1. MgSnO2 (P4mm): SevenNet-0+D3(BJ) (machine-learned potential) atomic volume 16.1 Å^3/atom
2. AuAgSn8 (C222), ε_biax = +0.75% in the (001) plane: GGA-PBEsol atomic volume 25.1 Å^3/atom
3. siegenite (CoNi2S4), at p = 12 GPa: GGA-PBEsol atomic volume 13.1 Å^3/atom
4. ordered MoS0.75Se1.25 (Pm), -1% axial strain in the [100] direction: GFN1-xTB (tight binding) (remark: doubtful: it relaxed to a cell whose proportions differ from the given one's by over 8%) atomic volume 19.2 Å^3/atom
5. ZrTaNbN3 (Imm2): PET-OMAD-S (machine-learned potential) atomic volume 10.9 Å^3/atom
6. AlBAs2 (P-6m2): PBE+D3(BJ) atomic volume 25.1 Å^3/atom
7. chalcopyrite LiInTe2 (I-42d), ε_biax = +3% in the (001) plane: GGA-PBEsol atomic volume 33.6 Å^3/atom
8. RuNiSi2 (Pmn21): GGA-PBEsol atomic volume 12.6 Å^3/atom
9. Mo2WN3 (P-6m2): r2SCAN meta-GGA atomic volume 10.1 Å^3/atom
10. LiLaAg2 (P4/mmm), +1.6% axial strain in the [110] direction: PET-OMAD-S (machine-learned potential) atomic volume 23.0 Å^3/atom
11. Na (Im-3m): GGA-PBEsol atomic volume 36.4 Å^3/atom; vs observed: volume 37.71 Å³/atom (5 K, diffraction)
12. Cd2Zn3SeTe4 (R3m), at p = 1 GPa: Stillinger-Weber (force field) atomic volume 28.7 Å^3/atom
13. GePb3C3Sn (Pmm2): GGA-PBEsol atomic volume 20.4 Å^3/atom
14. NaBiTi2O6 (C2/m), -2% biaxial strain in the (100) plane: r2SCAN meta-GGA atomic volume 14.9 Å^3/atom
15. Pb2FeNbO6 (P4/mmm), ε_biax = -1.6% in the (001) plane: r2SCAN meta-GGA atomic volume 12.6 Å^3/atom
16. Bi-IV, ε_biax = -1.5% in the (100) plane: PET-OMat-S (machine-learned potential) atomic volume 32.2 Å^3/atom; vs observed: unstrained Bi (R-3m): volume 34.99 Å³/atom (4 K, diffraction)